Simulation summary

HSE06+D3 gives β-NaFeO2-type ZnGeN2 a theoretical Eg (direct) of 3.44 eV. When ZnGeN2 (Pna21) is measured, the band gap is 3.42 eV (powder). B3LYP predicts that La3CuGeSe7 (space group P63) (geometry: r2SCAN-rVV10) has a theoretical Eg (direct) of 2.58 eV. As measured, La3CuGeSe7 (P63) has a band gap of 2.0 eV (hexagonal, approximate value). BEEF-vdW gives Ga4SnS7 (space group Pc) a theoretical Eg (direct) of 2.41 eV. In the lab, it shows a band gap of 3.1 eV. DFT-HSE06 predicts that paratellurite (TeO2) has a theoretical Eg (direct) of 4.20 eV. As measured, it has a smallest direct gap of 3.79 eV (alpha-TeO2 (paratellurite), powder, diffuse reflectance spectroscopy). B3LYP gives gamma-CsPbI3 (space group Pnma) a theoretical Eg (direct) of 2.91 eV. r2SCAN-L gives alpha-BeBr2 a theoretical Eg (direct) of 5.93 eV. PBE0 gives olivine-type Cd2GeO4 (space group Pnma) (on the r2SCAN structure) a theoretical Eg (direct) of 3.52 eV. BLYP predicts that demicheleite-(Br) (BiSBr) (remark: it relaxed far from the starting structure) has a theoretical Eg (direct) of 1.81 eV. When BiSBr (Pnma) is measured, the smallest direct gap is 2.03 eV (film, photothermal deflection spectroscopy).